Crystal & Space group & System & experiment & Functional & Remark & Highest zone-center phonon [cm⁻¹] \\
\hline
AlB2-type vanadium diboride & - & - & - & HSE & without LO-TO splitting & 940 \\
Au2Al2Se3S & Pm & - & - & PBEsol+D3(BJ) & doubtful: it relaxed to a cell whose proportions differ from the given one's by over 8%; without LO-TO splitting & 468 \\
InGaSn2 & P4/mmm & - & - & optPBE-vdW & without LO-TO splitting & 109 \\
CdHgZn2S4 & I-42m & - & - & r²SCAN & without LO-TO splitting & 313 \\
Mg2ZnCu2O5 & Imm2 & - & - & MACE-MPA-0 (machine-learned potential) & without LO-TO splitting & 500 \\
Cu2ZnSnSe4 & I-42m & - & Cu2ZnSnSe4 (I-4): highest zone-centre phonon = 236 cm⁻¹ (powder, Raman) & GGA-PBEsol & without LO-TO splitting & 223 \\
La4PAsSb2 & P2/m & +1% uniaxial strain along [001] & - & r²SCAN & without LO-TO splitting & 204 \\
YSc5AlN7 & R3m & -3% strain applied along the [1-100] axis & - & MACE-MPA-0 (machine-learned potential) & without LO-TO splitting & 665 \\
InSb3SeTe5 & Pm & - & - & r²SCAN+D3(BJ) & without LO-TO splitting & 179 \\
cesium hexabromotungstate(V) & R-3m & biaxially strained by +4.5% in the (0001) plane & - & LDA & without LO-TO splitting & 238 \\
HgCd5S3Se3 & P3m1 & - & - & WC & without LO-TO splitting & 297 \\
Rb4Li2BiSb & Amm2 & +3% strain applied along the [001] axis & - & PET-OMat-S (machine-learned potential) & without LO-TO splitting & 399 \\